formula; space group; system; theory; remark; result; expt.
SiSe₂; P2₁/c, No. 14; -; PBEsol; -; atomic volume 25.4 Å³/atom; SiSe2 (Ibam): volume = 28.28 Å³/atom (diffraction)
C₁₀H₆Cl₂AuI₄N₂; P1̄, No. 2; -3% biaxial strain in the (001) plane; r2SCAN+D3(BJ); -; atomic volume 17.5 Å³/atom; -
AlIn₄Sb₄As; R3m, No. 160; -; MACE-MPA-0 (machine-learned potential); -; formation energy per atom -0.14 eV atom⁻¹; -
PtSCl2; P-1; +2.4% biaxial strain in the (100) plane; r2SCAN+rVV10; -; "unit-cell parameter a 3.929 Å; b 6.666 Å; unit-cell edge length c 7.670 Å; D_calc 5.348 g cm⁻³; average nearest-neighbor distance 2.198 Å; shortest Cl–X distance (X in the first shell) 2.080 Å"; -
CV2; P-3m1; -1% biaxial strain in the (11-20) plane; v2-sregTM; -; mean magnitude of the group velocity on the Fermi surface 2.287 10⁵ m/s; -
niobium indium fluoride (NbInF₃); Pm3̄m, No. 221; -; LDA; -; mean density of states in a window of roughly ±0.2 eV centred on E_F 1.150 states/eV per atom; -
BaAl4; I4/mmm; -1.5% biaxial strain in the (001) plane; r2SCAN; -; "mean density of states in a window of roughly ±0.2 eV centred on E_F 0.234 states/eV per atom; strain energy E_s 3.429 meV/atom; mean in-plane normal stress in the tension-positive convention -1.617 GPa"; -
C₁₀H₆Br₂N₂O₄; P1̄, No. 2; -; HSE06+D3; -; atomic volume 12.7 Å³/atom; -
AuCs₅O₂Te; P4/mmm, No. 123; -1.5% uniaxial strain along [001]; PBEsol; -; "optical absorption threshold at 10 per micron 2.552 eV; reflectance (589 nm) 16.67 %; real refractive index (589 nm) 2.377; optical extinction coefficient at a wavelength of 589 nm 0.067; real refractive index (193 nm) 1.551; optical extinction coefficient at a wavelength of 193 nm 1.054"; -
intermetallic Pd₄AgAu₂; C2/m, No. 12; -; SCAN+rVV10; doubtful: it includes the strain energy of another functional's geometry; formation energy per atom -0.08 eV atom⁻¹; -
IrRbAsO₆; P312, No. 149; -; r2SCAN; -; atomic volume 15.6 Å³/atom; -
Hg2Zn5S7; I-4m2; -; Stillinger-Weber (force field); -; "VRH shear modulus G 21.73 GPa; polycrystalline Young's modulus (Hill) 59.49 GPa; elastic modulus C11 112.9 GPa; elastic modulus C12 53.54 GPa; elastic modulus C13 61.75 GPa; elastic modulus C33 100.3 GPa"; -
monoclinic Y₂O₃; C2/m, No. 12; +3% biaxial strain in the (010) plane; TPSS; -; calculated VBM–CBM gap 3.99 eV; unstrained Y2O3 (Ia-3): band gap = 5.6 eV (approximate)
A15 CoV₃; -; -; r2SCAN; -; mean density of states in a window of roughly ±0.2 eV centred on E_F 0.643 states/eV per atom; -
V4RhPt; F-43m; +3.6% biaxial strain in the (001) plane; r2SCAN; -; atomic volume 13.8 Å³/atom; -
ZrTiO4; P2/c; -1% biaxial strain in the (010) plane; PBEsol; -; "hole effective mass (harmonic mean over directions) 1.552 m0; strain energy E_s 2.770 meV/atom; mean in-plane normal stress in the tension-positive convention -4.270 GPa"; -
intermetallic InNi₈CuSn₂; P3m1, No. 156; on the lattice of PdNi8CuSn2; vdW-DF-cx; -; mean density of states in a window of roughly ±0.4 eV centred on E_F 0.843 states/eV per atom; -
Pb2SnSSe2; P-3m1; -; PET-MAD-S 1.6 (machine-learned potential); -; "elastic modulus C44 39.27 GPa; Poisson's ratio (Voigt–Reuss–Hill average) 0.289; aggregate compressional wave velocity V_P 3.429 km s⁻¹; transverse wave speed c_T in a polycrystalline solid 1.867 km s⁻¹; Debye temperature derived from elastic moduli 204.3 K"; -
NaAuO2; Cmcm; +3% uniaxial strain along [010], other dimensions held; AM05; -; "hole effective mass (harmonic mean over directions) 2.145 m0; strain energy E_s 4.756 meV/atom; axial stress under uniaxial loading (tensile positive) 3.123 GPa"; -
Co₄Ru₄Si₃Ge; Pm, No. 6; -; r2SCAN; -; "mean density of states in a window of roughly ±0.4 eV centred on E_F 0.710 states/eV per atom; spin polarisation in the vicinity of the Fermi level -24.29 %; maximum local spin moment 1.494 Bohr magnetons"; -
In5P2As3; I-4m2; +1.6% biaxial strain in the (110) plane; LDA; -; calculated VBM–CBM gap 0.00 eV; In5P2As3 (alloy, F-43m): band gap = 0.79 eV (film, 77 K, photoluminescence)
intermetallic FeIr₄In₃; P4/mmm, No. 123; -; LDA; -; formation energy per atom 0.02 eV atom⁻¹; -
CuSr₂O₂ClBr; I4mm, No. 107; -; GAM; -; formation energy per atom -1.78 eV atom⁻¹; -
vanadium oxide (VO); R3̄m, No. 166; started as R-3m; r2SCAN+SOC; -; mean density of states in a window of roughly ±0.4 eV centred on E_F 0.642 states/eV per atom; -
TiZrSnBaO₆; P4mm, No. 99; -1.5% biaxial strain in the (001) plane; r2SCAN; -; atomic volume 14.0 Å³/atom; -
intermetallic Sc₅Pt₄In; P4/mmm, No. 123; -; HSE06; -; calculated VBM–CBM gap 0.00 eV; -
Zn₃MgSeTe₃; R3m, No. 160; -; PET-MAD-S 1.6+D3(BJ) (machine-learned potential); -; K_0 49 GPa; -
AgLaSrS₂Se; Cmcm, No. 63; -; MACE-MPA-0 (machine-learned potential); without LO-TO splitting; ω_max(Γ) 247 cm^-1; -
Cd2Hg2STe3; P3m1; +1% biaxial strain in the (0001) plane, other dimensions held; r2SCAN; -; "strain energy E_s 1.917 meV/atom; mean in-plane normal stress in the tension-positive convention 0.912 GPa"; -
CaCoNi2Ga4; R-3m; -1.5% biaxial strain in the (10-10) plane; PBEsol; doubtful: the average over energy may be far from the value at the Fermi level itself, and can even change the other way; mean density of states in a window of roughly ±0.2 eV centred on E_F 0.543 states/eV per atom; -
AgF2H; R-3m; -; PBEsol; -; formation energy per atom -1.27 eV atom⁻¹; -
vacancy-ordered double perovskite PtCs₂Cl₆; -; +1.6% uniaxial strain along [110], other dimensions held; GLLB-SC; doubtful; electron effective mass 1.04 m0; -